We ran HSE06 hybrid DFT on FeCu4Se3S (space group Cm) and found that its net magnetic moment is 0.44 μB/atom.
When W incorporated on the Cd sublattice (W_Cd) in rock-salt cadmium(II) selenide (1 of 16 replaced) is calculated with HSE06 hybrid DFT (remark: doubtful: it includes the strain energy of another functional's geometry), the substitution energy is 3.57 eV.
We ran DD-RSH-CAM on tetragonal Ga4AlAs5 (space group I-4m2) and found that its calculated widest gap near the Fermi level is 1.668 eV and its calculated gap between filled and empty levels is 1.668 eV. Measurements on Al0.2Ga0.8As (alloy, F-43m) find a band gap of 1.7 eV (film, host layers of quantum well solar cell).
When a thin film exposing the (100) face of Au3Ag8 (~9 Å thick ({510} of the parent cubic lattice), outermost Ag replaced by Cu) is calculated with r2SCAN meta-GGA, the calculated band gap is 0.00 eV.
When a neutral Rb vacancy (site 2 of 3) in Rb3BiF6 (space group R3) (30-atom cell, from the pure elements) is calculated with HSE06 hybrid DFT, the formation energy is 4.85 eV.
When triclinic Na4In4As3P (space group P1) is calculated with HSE06 hybrid DFT, the mean distance from As to its 7 nearest neighbours is 2.927 Å.
When a sheet of Zr2TiS4Se2 (space group Cm) (1 layer) is calculated with r2SCAN+D3(BJ) (remark: doubtful), the mean electron effective mass is 0.54 m_e.
We ran SOGGA on Cu3ZnAl2 (space group Imma) and found that its density of states within about 0.4 eV of the Fermi level is 0.189 states/eV per atom.
We ran DFT-LDA on LiFeCl4 (space group I-4) and found that its lowest optical phonon at the zone centre (negative if imaginary) is 63.39 cm⁻¹.
We ran WC on tetragonal Au8SiGeO8 (space group P-4) (remark: doubtful: it includes the strain energy of another functional's geometry) and found that its formation energy is -0.54 eV/atom.
We ran r2SCAN meta-GGA on rhombohedral YBiO3(0001) surface (space group R-3) (4.9 Å thick film) and found that its calculated band gap is 2.08 eV. As measured, YBiO3 (defective fluorite-type cubic, Fm-3m) has a smallest direct gap of 3.6 eV (film, spectroscopic ellipsometry and optical transmission).
We ran MACE-MPA-0 (machine-learned potential) on a neutral In vacancy in Sr5Ag2In (space group Fmmm) (32-atom cell, from the pure elements) and found that its formation energy is 1.34 eV.
We ran HSE06 hybrid DFT on orthorhombic Co4ZrNbGe4 (space group Cmmm) and found that its density of states within about 0.4 eV of the Fermi level is 0.352 states/eV per atom, its shear modulus (Hill average) is 96.60 GPa, its Young's modulus (Hill average) is 248.2 GPa, its highest zone-centre vibration of the computed cell is 363.4 cm⁻¹, its energy of mixing from Co2ZrGe2 and Co2NbGe2 in the I4/mmm structure is 1.431 meV/atom and its Poisson's ratio (Hill average) is 0.285.
When monoclinic K5AuCl4(010) surface (space group C2/m) (4.4 Å thick film) is calculated with r2SCAN+rVV10, the electron affinity is 1.10 eV.
We ran DFT (PBEsol) on cubic ZrSc3N4 (space group Pm-3m) and found that its density of states within about 0.4 eV of the Fermi level is 0.149 states/eV per atom.
We ran r2SCAN meta-GGA on Ag substituting for W in WAlO4 (space group Cmmm) (1 in 4) (remark: doubtful: a missing or small moment may come from starting with too little spin, or none) and found that its substitution energy is 5.18 eV.
We ran HSE06 hybrid DFT on monoclinic CsThS2F (space group P21/m) and found that its shortest distance between two atoms is 2.185 Å.
We ran optB88-vdW on tetragonal HfZr4C4N (space group I4/mmm) and found that its density of states within about 0.2 eV of the Fermi level is 0.163 states/eV per atom.
We ran r2SCAN+SOC on orthorhombic Ag2Te3(001) surface (space group Immm) (5.0 Å thick film) and found that its work function is 5.34 eV.
We ran PBEsol+DMFT on orthorhombic TaMnNi5Rh (space group Pmmm) and found that its calculated band gap is 0.00 eV.
When a neutral Pd interstitial (Pd_i) in hexagonal SrPdP (space group P-6m2) (24-atom cell, μi = μi(pure element)) is calculated with DFT (PBEsol), the formation energy is 0.74 eV.
We ran DFT (PBEsol) on monoclinic CdHg2S3(010) surface (space group Cc) (6.2 Å thick film) and found that its calculated smallest direct gap is 1.077 eV.
We ran DFT (PBEsol) on rhombohedral Zn5Se3Te2 (space group R3m) and found that its mean electron effective mass is 0.08 m_e.
We ran r2SCAN meta-GGA on rhombohedral Ba2MgAu(11-20) surface (space group R3m) (9.5 Å thick film) and found that its density of states within about 0.2 eV of the Fermi level is 0.870 states/eV per atom.